Calculated properties

Y2FeRu (No. 139) was studied in r²SCAN, where its bulk modulus K equals 89 GPa.

Within r²SCAN, LiNd2RuO6 (No. 14) is found to have a bulk modulus K of 122 GPa.

Within r²SCAN, ordered ScGa0.5Al0.5 (No. 225) is found to have a bulk modulus K of 82 GPa.

Ca2OsH6 (No. 225) was studied in r²SCAN, where its bulk modulus K equals 63 GPa.

HgNiO3 (No. 167) was studied in r²SCAN, where its bulk modulus K equals 175 GPa.

Within r²SCAN, Bi4IrO9 (R-3c) is found to have a bulk modulus K of 50 GPa.

AlO(OH) (Pca21) was studied in r²SCAN, where its bulk modulus K equals 186 GPa. In experiments on AlO(OH) (Pmn21), the bulk modulus is 162.9 GPa (single crystal, Brillouin scattering).

FeIr (No. 166) was studied in r²SCAN, where its bulk modulus K equals 254 GPa.

Ta3Ni9Al4 (Pm-3m) was studied in r²SCAN, where its bulk modulus K equals 196 GPa.

ZnMn3O4 (No. 215) was studied in r²SCAN+U, where its bulk modulus K equals 125 GPa.

Within r²SCAN, NaCo2S4 (P2/m) is found to have a bulk modulus K of 52 GPa.

Within r²SCAN, Mn3Ga2Ge (Amm2) is found to have a bulk modulus K of 77 GPa.

Na2S4O6·2H2O (No. 5) was studied in r²SCAN+rVV10, where its bulk modulus K equals 25 GPa.

Within r²SCAN, Cu5AuSn2 (Pmm2) is found to have a bulk modulus K of 118 GPa.

LTO La2NiO4 was studied in r²SCAN+U, where its bulk modulus K equals 141 GPa.

Pt2CuBe (No. 225) was studied in GGA-PBEsol, where its bulk modulus K equals 231 GPa.